| crystal | symmetry | case | experiment | functional | remark | result |
|---|---|---|---|---|---|---|
| LaGaSe2 | Pm | neutral Ga-on-La antisite, 24-atom cell | - | DFT (PBEsol) | - | calculated widest gap near the Fermi level 0.407 eV; calculated gap between filled and empty levels 0.000 eV |
| orthorhombic Ge₂Si | #25 | - | - | GW (G0W0@r2SCAN) | - | calculated widest gap near the Fermi level 0.600 eV; calculated gap between filled and empty levels 0.600 eV |
| orthorhombic Ag₂Na₄PSb | #38 | S at the Sb position (S_{Sb}), on 1 of 4 sublattice sites | - | DFT-LDA | - | calculated widest gap near the Fermi level 0.450 eV; calculated gap between filled and empty levels 0.000 eV |
| tetragonal Ga₅In₂Sb₇ | #119 | - | - | HSE06 hybrid DFT | - | calculated widest gap near the Fermi level 0.476 eV; calculated gap between filled and empty levels 0.476 eV |
| monoclinic ScNa₂SbTe₄ | #10 | Pb at the Sb position (Pb_{Sb}), on 1 of 4 sublattice sites | - | r2SCAN+rVV10 | - | calculated widest gap near the Fermi level 1.274 eV; calculated gap between filled and empty levels 0.000 eV |
| tetragonal CdAs₂ | #98 | Ca at the Cd position (Ca_{Cd}), on 1 of 16 sublattice sites | undoped CdAs2 (I4122): band gap = 1.0 eV (approximate value, crystalline) | DFT (PBEsol) | - | calculated widest gap near the Fermi level 0.409 eV; calculated gap between filled and empty levels 0.409 eV |
| orthorhombic ZnCu₂SiS₄ | - | Sc at the Zn position (Sc_{Zn}), on 1 of 4 sublattice sites | undoped ZnCu2SiS4 (orthorhombic, wurtzite-derived, Pmn21): band gap = 3.04 eV | DFT-LDA | doubtful: the moment doesn't fit the electron count, so bands are partly filled on this k-mesh | calculated widest gap near the Fermi level 1.216 eV; calculated gap between filled and empty levels 0.000 eV |
| SrS2 | C2/c | N substituting for S, 1 in 16 | SrS2 (C2/c): band gap = 2.47 eV (nanostructure, diffuse reflectance) | HISS | - | calculated widest gap near the Fermi level 2.400 eV; calculated gap between filled and empty levels 2.400 eV; net spin moment of the cell 1 μB; largest spin moment on one atom 0.501 μB |
| SnGe2SiO8 | P2/m | Ga substituting for Ge, 1 in 8 | - | HSE06 hybrid DFT | doubtful: the run may have ended in a false, metastable or unconverged electronic or spin state | calculated widest gap near the Fermi level 3.702 eV |
| tetragonal Al₃GaSb₄ | #121 | Sn at the Sb position (Sn_{Sb}), on 1 of 20 sublattice sites | - | HSE06 hybrid DFT | - | calculated widest gap near the Fermi level 1.254 eV; calculated gap between filled and empty levels 0.000 eV |
| ilmenite-type TiMgO₃ | - | - | band gap = 3.7 eV (298 K) | DD-RSH-CAM | - | calculated widest gap near the Fermi level 6.889 eV; calculated gap between filled and empty levels 6.889 eV |
| trigonal Zn₅MgSe₄Te₂ | #157 | - | - | r2SCAN+D4 | - | calculated widest gap near the Fermi level 1.908 eV; calculated gap between filled and empty levels 1.908 eV |
| InAsS₃ | - | 2D sheet | - | HSEsol | - | calculated widest gap near the Fermi level 1.573 eV; calculated gap between filled and empty levels 1.573 eV |
| GaSe | P-6m2 | Na substituting for Ga (site 1 of 2), 1 in 16 | undoped GaSe (P-6m2): band gap = 2.0 eV (300 K) | TM | - | calculated widest gap near the Fermi level 0.438 eV; calculated gap between filled and empty levels 0.438 eV |
| hexagonal delafossite CuYO₂ | - | Pb at the Cu position (Pb_{Cu}), on 1 of 8 sublattice sites | undoped CuYO2 (phase not stated): optical gap = 3.5 eV | DD-r2SCANH | doubtful: a hybrid seldom loses a moment, so this one has probably kept a false state from its start | calculated widest gap near the Fermi level 1.837 eV; calculated gap between filled and empty levels 0.000 eV; net spin moment of the cell 0.000 μB; largest spin moment on one atom 0.000 μB |
| monoclinic Zn₄Cd₂S₃Se₃ | #6 | neutral Zn vacancy (V_{Zn}) (site 2 of 4), supercell size: 24 atoms | - | optB88-vdW | - | calculated widest gap near the Fermi level 1.219 eV; calculated gap between filled and empty levels 0.000 eV |